PBE0 run on PaOCl3 [C2/m] finished: bandgap calculated with the PBE0 hybrid functional = 4.84 eV
r²SCAN+U run on CsMnO2 [I-42d] finished: ρ = 4.83 g/cm³, E_hull (compound itself excluded from the hull) = 120 meV atom⁻¹, density of states at the Fermi level = 0.32 per eV per atom
r2SCAN run on NaYMgF₆ [P3, trigonal] finished: ρ = 4.13 g/cm³, E_hull (compound itself excluded from the hull) = 65 meV atom⁻¹, cohesive energy per atom = 5.24 eV/atom
r²SCANh run on MnTi₂Cl₆ [P3̄1m, trigonal] finished: calculated energy band gap = 1.93 eV
r2SCAN run on NH₄FeS₂ [I4̄2d, tetragonal] finished: calculated smallest valence-to-conduction band separation at the same k-point = 1.57 eV
G₀W₀@r²SCAN run on silver selenate [Fddd, orthorhombic] finished: minimum over k of Ec(k) − Ev(k) in r2SCAN-based G0W0 = 2.77 eV, minimum direct gap minus fundamental gap from G0W0 on top of r2SCAN = 0.23 eV
r²SCAN+rVV10 run on BiGeTaO₆ [Cc, monoclinic] finished: calculated energy band gap = 3.73 eV
r2SCAN run on MgAl₂SiAs₄ [I4̄, tetragonal] finished: formation energy = -0.49 eV/atom
r2SCAN run on LaRhIn [P-62m] finished: formation energy = -0.81 eV/atom
r2SCAN run on Hf₃Rh₃Sb₂As [Imm2, orthorhombic] finished: cell volume per atom = 19.8 Å³ per atom
r²SCAN+D4 run on (PBr₃)(POCl₃) [P1̄, triclinic] finished: magnetic moment = 0.00 μB per atom
r2SCAN run on Ni₄H [Pm3̄m, cubic] finished: magnetic moment = 0.48 μB per atom
r²SCAN+U+rVV10 run on β-sodium ferrite finished: cell volume per atom = 13.4 Å³ per atom [experiment: volume = 13.60 Å³/atom (diffraction)]
r²SCAN+rVV10 run on CsTl4F5 [I4] finished: magnetic moment = 0.00 μB per atom
r²SCAN+rVV10 run on Ca₂BeReN₄ [I4̄, tetragonal] finished: maximum local magnetic moment = 0.23 Bohr magnetons, μ0M = 0.00 T, energy change from FM to the most stable non-FM ordering = -13 meV per magnetic atom
PBE run on Ta₅WOs₃Cu [R3m, rhombohedral] finished: cell volume per atom = 16.2 Å³ per atom
r2SCAN run on strontium diazenide [I4/mmm, tetragonal] finished: ρ = 4.15 g/cm³, E_hull (compound itself excluded from the hull) = -185 meV atom⁻¹, cohesive energy per atom = 4.44 eV/atom
r2SCAN run on KMoF₄ [P4/mbm, tetragonal] finished: maximum local magnetic moment = 1.66 Bohr magnetons, μ0M = 0.00 T, energy change from FM to the most stable non-FM ordering = -29 meV per magnetic atom
r2SCAN run on ThCu2As2 [P-3m1] finished: cell volume per atom = 19.8 Å³ per atom
r2SCAN run on cubic PbVO₃ finished: magnetic moment = 0.20 μB per atom
r2SCAN run on Mn₇Ir₆ [I4/mmm, tetragonal] finished: calculated energy band gap = 0.00 eV
r2SCAN run on LiB₃ [R3̄m, rhombohedral] finished: incompressibility = 129 GPa
r2SCAN run on Mg₁₃Ni₂Pb₂ [I4/mmm, tetragonal] finished: ρ = 3.91 g/cm³, E_hull (compound itself excluded from the hull) = 33 meV atom⁻¹, cohesive energy per atom = 2.26 eV/atom, density of states at the Fermi level = 0.29 per eV per atom
r2SCAN run on CrB-type strontium monosilicide finished: cell volume per atom = 27.6 Å³ per atom [experiment: volume = 27.64 Å³/atom (diffraction)]